Computed values

HfGeO4 in Cm; PBEsol+U; average volume per atom 12.9 Å3/atom; vs lab value: HfGeO4 (I41/a): volume 10.34 Å³/atom (diffraction)
cubic B1 C3 Hf4 in Pm-3m, #221; BLYP; average volume per atom 13.4 Å3/atom
monoclinic Al6 Cu1 Ru2 in C2/m, #12, ε_[100] = +2.4%, uniaxial; r²SCAN; density of states N(E) averaged over approximately EF ± 0.2 eV 0.196 states/eV per atom; ΔE vs. the undeformed cell 4.664 meV atom⁻¹; longitudinal stress in uniaxial tension (+) or compression (−) 4.423 GPa
monoclinic Cr1 F6 Ga1 In1 in C2, #5; r²SCAN; total magnetic moment per atom 0.44 μB/atom
hexagonal Co6 P4 Zr1 in P-6m2, #187; GGA-PBEsol; density of states N(E) averaged over approximately EF ± 0.4 eV 0.670 states/eV per atom
Ga2AlSb2P in Imm2; GGA-PBEsol; longitudinal acoustic velocity (polycrystalline average) 4.785 km/s; polycrystalline transverse sound velocity 2.732 km/s; Debye temperature from elastic constants 306.7 K
monoclinic Fe2 Ni1 Rh6 Ti3 in C2/m, #12; GGA-PBEsol; average volume per atom 13.1 Å3/atom
monoclinic As1 Au3 Ba6 Sb2 in C2/c, #15; r²SCAN; CBM effective mass 0.18 m_0
CdHgSSe in P3m1, -2.4% biaxial strain in the (0001) plane, other dimensions held; MACE-MPA-0 (machine-learned potential); lowest zone-centre optic mode frequency (negative when imaginary) 26.35 cm⁻¹
NiAg3Al3 in R3m; PET-OMat-S (machine-learned potential); average volume per atom 16.0 Å3/atom
Pb3MgSe4 in I4/mmm; LAK; average volume per atom 29.0 Å3/atom
triclinic Fe1 Rh2 S4 in P-1, #2; PET-OMat-S (machine-learned potential); GH 41.10 GPa; E_Hill 102.8 GPa; maximum zone-centre vibrational frequency of the computational cell 353.7 cm⁻¹; polycrystalline Poisson's ratio ν (Hill average) 0.251; longitudinal acoustic velocity (polycrystalline average) 4.652 km/s; polycrystalline transverse sound velocity 2.684 km/s
BaIrPtO6 in P312, +1% biaxial strain in the (0001) plane; r2SCAN+rVV10; maximum atom-resolved spin moment 1.373 μ_B
triclinic Ca1 Cs2 O4 Sn1 in P1, #1; SevenNet-l3i5 (machine-learned potential); polycrystalline transverse sound velocity 2.425 km/s; Debye temperature from elastic constants 306.0 K
orthorhombic Co2 Si2 U1 in Fmmm, #69, +2% (001) biaxial strain; r²SCAN; total magnetic moment per atom 0.30 μB/atom
cubic CaMnO₃; r²SCAN (remark: not the ground state; doubtful: the gap is so narrow that the bands may be crossed or inverted); theoretical band gap 0.12 eV; vs lab value: CaMnO3 (Pnma): optical gap 1.55 eV (at room temperature, from the onset of optical conductivity)